First-principles data

## CdCsP (P4/nmm)
PET-OMat-S+D3(BJ) (machine-learned potential) results
formation energy: -0.35 eV atom⁻¹

## ScBiS3 (R3c), +1.6% uniaxial strain along [1-100]
DFT-HSE06 results
remark: without LO-TO splitting
highest-frequency Γ mode without LO–TO splitting: 342 cm⁻¹

## Ta<sub>3</sub>ZrB<sub>4</sub> (Pmm2)
PET-OMat-S (machine-learned potential) results
G<sub>H</sub>: 187.0 GPa
Young's modulus E in the Hill approximation: 447.9 GPa
Poisson's ratio (Voigt–Reuss–Hill average): 0.198
isotropic aggregate V<sub>P</sub>: 6.470 km/s
transverse acoustic velocity v<sub>T</sub> in polycrystalline form: 3.971 km/s
elastic Debye temperature θ<sub>D</sub>: 572.3 K

## Zr3Sc3Ru2Pd4 (I4/mmm), +1.6% biaxial strain in the (110) plane
DFT-PBEsol results
volume per atom: 17.6 Å^3/atom

## MgP3 (R-3m)
PET-MAD-S 1.6 (machine-learned potential) results
volume per atom: 19.7 Å^3/atom

## Hg<sub>3</sub>Se<sub>2</sub>Te (P3m1)
DFT-PBEsol results
elastic stiffness coefficient c<sub>44</sub>: 12.13 GPa
Poisson's ratio (Voigt–Reuss–Hill average): 0.367
isotropic aggregate V<sub>P</sub>: 2.878 km/s
transverse acoustic velocity v<sub>T</sub> in polycrystalline form: 1.320 km/s
elastic Debye temperature θ<sub>D</sub>: 141.2 K

## Sn<sub>2</sub>MgSe<sub>3</sub> (P-3m1)
DFT-HSE06 results
remark: doubtful: it includes the strain energy of another functional's geometry
formation energy: -0.68 eV atom⁻¹

## Ca<sub>4</sub>PTe<sub>2</sub>Cl (I4/mmm)
GLLB-SC results
theoretical smallest direct gap: 3.574 eV

## Ga4Te2SeS (R3m)
PET-MAD-S 1.6+D3(BJ) (machine-learned potential) results
volume per atom: 26.4 Å^3/atom

## rhombohedral lead(II) zirconate (R3m)
PET-OMat-S (machine-learned potential) results
volume per atom: 15.0 Å^3/atom
experimental value: PbZrO3 (Pbam): volume = 14.25 Å³/atom (300 K, diffraction)

## ZnHgS<sub>2</sub> (Pna2<sub>1</sub>)
DFT-HSE06 results
theoretical band-gap energy: 1.71 eV

## CaAgF4 (I4/mcm)
PET-MAD-S 1.6 (machine-learned potential) results
formation energy: -2.77 eV atom⁻¹

## TiHfOS (P6<sub>3</sub>mc)
DFT-PBEsol results
softest optical mode frequency at q = 0 (negative if unstable): 73.31 cm⁻¹

## Ni<sub>2</sub>Ag<sub>2</sub>CaSrSi<sub>4</sub> (C222)
DFT-r2SCAN results
density of states within about 0.2 eV of the Fermi energy: 0.491 states/eV per atom

## Pb<sub>2</sub>Rb<sub>2</sub>S<sub>3</sub> (C2/m)
PET-MAD-S 1.6+D3(BJ) (machine-learned potential) results
volume per atom: 32.0 Å^3/atom

## FeB-type manganese monoboride, +2% biaxial strain in the (100) plane, other dimensions held
PET-OMat-S (machine-learned potential) results
energy relative to the unstrained structure: 14.27 meV/atom
average in-plane stress (tensile positive): 12.94 GPa

## CsK2AsO4 (I-42m), at 5 GPa
DFT-PBEsol results
softest optical mode frequency at q = 0 (negative if unstable): 55.30 cm⁻¹
mean electronic dielectric constant ε<sub>∞</sub>: 2.870
directionally averaged long-wavelength refractive index: 1.694
optical birefringence (extraordinary minus ordinary): -0.002

## Hg<sub>2</sub>AgI<sub>5</sub> (P1)
DD-PBE0 results
theoretical band-gap energy: 2.88 eV

## AuScMg<sub>2</sub> (P4mm)
DFT-PBEsol results
remark: doubtful
mean Fermi velocity ⟨v<sub>F</sub>⟩: 5.241 10⁵ m/s

## Zn<sub>2</sub>Cd<sub>2</sub>Se<sub>3</sub>Te (Pm)
DFT (LDA) results
formation energy: -0.53 eV atom⁻¹

## TiZr2S2Se4 (C2/m), +1.5% biaxial strain in the (010) plane
rVV10 results
volume per atom: 24.5 Å^3/atom

## MoTe2 (P-6m2)
LDA+SOC results
theoretical smallest direct gap: 0.922 eV
experimental value: MoTe2 (P63/mmc): smallest direct gap = 1.03 eV (room-temperature photoluminescence)

## Cd<sub>5</sub>SnSe<sub>5</sub>Te (P3m1)
DFT-r2SCAN results
formation energy: -0.57 eV atom⁻¹

## Ta4AuC2P (P-6m2)
DFT-r2SCAN results
formation energy: -0.69 eV atom⁻¹

## Ta<sub>2</sub>SiC (P6<sub>3</sub>/mmc)
DFT-PBEsol results
remark: without LO-TO splitting
highest-frequency Γ mode without LO–TO splitting: 649 cm⁻¹

## AlAuZr (F-43m)
mTASK results
electron effective mass m*: 0.42 m₀

## Ag<sub>2</sub>AsS<sub>3</sub> (Imm2), -1.5% biaxial strain in the (100) plane
optB88-vdW results
volume per atom: 22.4 Å^3/atom

## germanium(IV) oxide (GeO<sub>2</sub>) (Ima2), -2% uniaxial strain along [100]
DFT-PBEsol results
softest optical mode frequency at q = 0 (negative if unstable): 68.89 cm⁻¹
mean electronic dielectric constant ε<sub>∞</sub>: 2.455
directionally averaged long-wavelength refractive index: 1.567
experimental value: unstrained GeO2 (P42/mnm): electronic permittivity = 4.4 (along c); unstrained GeO2 (amorphous): refractive index = 1.607 (at 589 nm)

## MoTiWS<sub>6</sub> (P3m1)
r2SCAN+D3(BJ) results
theoretical band-gap energy: 0.00 eV

## Mg2SnS3O (Cm), +1.8% shear strain between [001] and [010]
r2SCAN+D3(BJ) results
energy relative to the unstrained structure: 0.411 meV/atom
shear stress: 0.348 GPa

## Al<sub>2</sub>PAsO<sub>8</sub> (Cmmm), on the lattice of Al2PSbO8
r2SCAN+D3(BJ) results
remark: without LO-TO splitting
highest-frequency Γ mode without LO–TO splitting: 824 cm⁻¹

## Ga<sub>5</sub>CuY (P4/mmm)
DFT (LDA) results
remark: doubtful: it includes the strain energy of another functional's geometry
formation energy: -0.37 eV atom⁻¹